Computed values

monoclinic Be2Al2S5 (space group C2/c, no. 15)
functional: r²SCAN+rVV10
formation energy from the elements: -1.14 eV atom⁻¹

lithium niobate-type magnesium metatitanate
functional: r²SCAN+rVV10
magnetic moment per atom: 0.00 μB per atom

tetragonal ordered AgIn0.5Ga0.5Te2 (space group I-4, no. 82)
functional: hybrid DFT (HSE06)
theoretical band-gap energy: 1.10 eV
experimental value: AgIn0.5Ga0.5Te2 (alloy, I-42d): band gap = 1.14 eV (film, optical absorption)

cubic Ti2RuSn (space group F-43m, no. 216)
functional: DFT (PBE)
ρ: 7.85 g/cm³
decomposition energy ΔEd (compound minus competing phases): 193 meV atom⁻¹
atomization energy per atom: 5.48 eV atom⁻¹
electronic density of states at the Fermi level N(EF): 0.54 per eV per atom

tetragonal beryllium silicon nitride (BeSiN2) (space group P-4m2, no. 115)
functional: DFT (r2SCAN)
formation energy from the elements: -1.39 eV atom⁻¹

Cu3SnS5 (space group R3m)
functional: DFT (r2SCAN)
formation energy from the elements: -0.36 eV atom⁻¹

cubic Cs2CaSnCl6 (space group Fm-3m, no. 225)
functional: r²SCAN+rVV10
cell volume per atom: 32.5 Å^3/atom

Cs7(TeO3)2I3 (space group P-3)
functional: DFT (r2SCAN)
cell volume per atom: 34.5 Å^3/atom